First-principles data

When Pr7AuV4O16(AsO4)4 (space group I-42m) is calculated with HSE06 (remark: 4f levels left out), the calculated E_g^SOC is 2.74 eV. We ran r²SCAN on the (1-10) surface of La8AuTa7O32 (space group P1) (remark: may be polar) and found that its surface energy γ is 1.23 J/m². When Cs8RaTi2O9 (space group P1) is calculated with r²SCAN, the V/N is 25.6 Å³ per atom. We ran r2SCAN+rVV10 on an ordered GaSe0.5S0.5(010) slab (space group Pmn21) and found that its ionization energy is 6.28 eV. We ran r²SCAN on an orthorhombic RuB2(110) slab and found that its r²SCAN adsorption energy of H is -0.58 eV, its r²SCAN adsorption energy of S is -1.97 eV and its r2SCAN adsorption energy of H relative to that of S is 1.40 eV. We ran HSE06 on Be2SiO4 (space group I-42d) and found that its calculated bandgap is 8.04 eV. In experiments on Be2SiO4 (R-3), the band gap is 8.5 eV (single crystal, 300 K, estimate from VUV reflection and luminescence excitation spectra). When a Zn3Se2S(01-13) slab (space group P3m1) is calculated with r2SCAN+rVV10, the surface energy γ is 0.67 J/m². When Gd2Si2O7 (space group C2/m) is calculated with r²SCAN, the E_form is -3.44 eV per atom. We ran r²SCAN on a Mg4Hf7N12(10-1) slab (space group C2) and found that its surface energy γ is 2.71 J/m². We ran r2SCANh on Sr16Bi8Sc7RhO48 (space group P-1) and found that its V/N is 13.6 Å³ per atom. We ran r2SCAN+rVV10 on KSc4Zr4Nb2C9F2 (space group R-3m) and found that its compression modulus is 171 GPa. When Pa3BrO8 (space group C2/m) is calculated with r2SCAN+rVV10, the E_form is -3.27 eV per atom. When Bi3O2S2I (space group I4mm) is calculated with r2SCAN+D4, the ρ is 7.68 g/cc and the formation energy with respect to competing phases is 0 meV/atom. We ran r²SCAN on a ZrGaAl2(111) slab (space group P4/mmm) and found that its work function Φ is 4.34 eV. When Li7BiSe2 (space group Ibam) is calculated with r²SCAN, the compression modulus is 31 GPa. When Pt2SnGe (space group P-6m2) is calculated with r²SCAN, the net magnetization is 0.00 μB per atom. We ran r²SCAN on VMo3C3 (space group Pm-3m) and found that its ρ is 8.16 g/cc, its formation energy with respect to competing phases is 168 meV/atom, its E_coh per atom is 6.46 eV per atom and its D(E_F) is 0.54 per eV per atom. We ran r²SCAN on distorted antiperovskite Ca3AsN and found that its net magnetization is 0.00 μB per atom. We ran r²SCAN on Ba3Ca4H12BrCl (space group P-6) and found that its shear modulus G is 25 GPa and its Young's modulus is 61 GPa. We ran r2SCAN+rVV10 on the (001) surface of K3Mg2SbO6 (space group C2/m) and found that its semilocal ionization energy is 1.25 eV and its electron affinity (semilocal DFT) is -2.78 eV. We ran RPA on RPBE's orbitals, for r2SCAN+rVV10's lowest face on Rb2Sr2Nb3O10 (space group I4/mmm) and found that its surface energy γ (RPA) is 0.20 J/m². When ordered Na0.75Li0.25DyPd6O8 (space group Imm2) is calculated with r²SCAN (remark: 4f levels left out), the calculated bandgap is 0.00 eV. We ran GGA-PBEsol on TaWBC (space group Cmcm) and found that its ρ is 15.16 g/cc, its formation energy with respect to competing phases is -24 meV/atom and its D(E_F) is 0.25 per eV per atom. We ran r²SCAN on BiCuO2 (space group P21/m) and found that its splitting between the top two valence bands at the VBM is 0.54 eV. We ran the study of adsorption in HSE06+D4 (starting from r2SCAN's structures) on the (102) surface of CuZn2AlSe4 (space group I-42m) (slab: large) and found that its HSE06-D4 adsorption energy of CO is -0.68 eV. We ran r²SCAN on Ba6La3Cu6Ta3O25 (space group Pmmm) (remark: the crystal is unstable) and found that its O2 release energy is 1.06 eV per molecule. When ordered Ba0.5Ca0.5H2 (space group P4/nmm) is calculated with r²SCAN, the clamped-ion dielectric permittivity ε(∞) is 3.87, the frequency of the lowest-lying optic mode at the zone centre is 53 cm-1 and the highest Γ-point phonon frequency including LO–TO splitting is 1097 cm-1. We ran the study of adsorption in HSE06 (starting from r2SCAN's structures) on the (100) surface of Na2BiSbO6 (space group P21/c) and found that its ΔE_H* (HSE06) is -2.21 eV. We ran r²SCAN on Ti2AgC (space group P-3m1) and found that its compression modulus is 129 GPa. When a missing Ag atom in AgNb3O8 (space group C2/c) is calculated with the study of a defect (r2SCAN, against HSE06's band edges, with one trapped carrier's self-interaction removed), the defect formation energy (DFE) with E_F at the center of the band gap, under defect-favoring growth conditions is 0.26 eV. We ran r²SCAN on a H interstitial defect in LuMg2 (space group Fd-3m) and found that its E_bind (single H interstitial) is 0.51 eV, its change in cell volume induced by one extra hydrogen atom is 1.2 Å3 and its M_tot(host cell + one H atom) − M_tot(host cell) is 0.00 μB. When CsLa2Ni4As4O2 (space group I4/mmm) is calculated with r²SCAN, the V/N is 19.6 Å³ per atom.